Computed values

CoFe5MnGe [P2/m, #10], under biaxial strain of +2% in the (100) plane | SevenNet-0 (machine-learned potential) | V/N: 12.0 A^3/atom
BiCa4S2Cl [I4/mmm, #139] | WC | V/N: 25.8 A^3/atom
TlIF6 [R-3m, #166] | HSE06 (remark: doubtful: it includes the strain energy of another functional's geometry) | formation energy: -1.60 eV/atom
C4H5N3O2 [P1, #1], 1 GPa | rVV10 | V/N: 8.8 A^3/atom; vs measured: C4H5N3O2 (P1) at ambient pressure: volume 9.69 Å³/atom (105 K, diffraction)
Ni2La3O6 [I4/mmm, #139], under biaxial strain of +2.4% in the (001) plane | r²SCAN (remark: doubtful: two programs disagree under PBEsol) | near-Fermi-level density of states (DOS, window half-width ≈ 0.4 eV): 0.258 states/eV per atom
C8H5ClN4 [P-1], at 4.5 GPa | r²SCAN+D3(BJ) (remark: without LO-TO splitting) | top zone-centre optical mode: 3262 1/cm
ordered Sn0.25Si0.75O2 [Immm, #71], uniaxial ε_[100] = -2.25%, ε⊥ = 0 | r²SCAN | nearest-neighbor distance averaged over all atoms: 1.778 Å | distance from silicon to the closest atom in its first coordination shell: 1.737 Å | longest Si–X distance (X = first-shell neighbor): 1.968 Å
Ga3PtCd3Ge2 [P-62m, #189], 9 GPa | HSEsol | calculated electronic band gap: 0.00 eV
In4NAs2Sb [R3m], -2% uniaxial strain along [0001] | HSE06 | near-Fermi-level density of states (DOS, window half-width ≈ 0.2 eV): 0.090 states/eV per atom
Co2Pd3Fe [Pmm2], -1% uniaxial strain along [001] | MACE-MPA-0 (machine-learned potential) | V/N: 13.6 A^3/atom
Hg3Zn4Te7 [R3m], R3m order with 14% unlike pairs | r²SCAN | formation energy: -0.38 eV/atom
SnCuFe [Cmcm, #63] | GAM | near-Fermi-level density of states (DOS, window half-width ≈ 0.4 eV): 0.615 states/eV per atom | maximum atom-resolved spin moment: 2.528 Bohr magnetons
Ni17La2 [R-3m, #166], lattice parameters set to La2Fe17 values | HSE06 | total magnetic moment per atom: 0.55 μB per atom
Al2GaP3 [Cc, #9], uniaxially strained by -2% along [100] | r²SCAN | CBM effective mass: 0.34 mₑ
CoRu [Pmma, #51] | BEEF-vdW (remark: doubtful) | lowest optical-branch frequency at the BZ center (negative for an imaginary mode): 141.2 1/cm
chalcopyrite AlAgSe2 | MS0 | calculated min. direct gap: 1.739 eV; vs measured: band gap 2.5 eV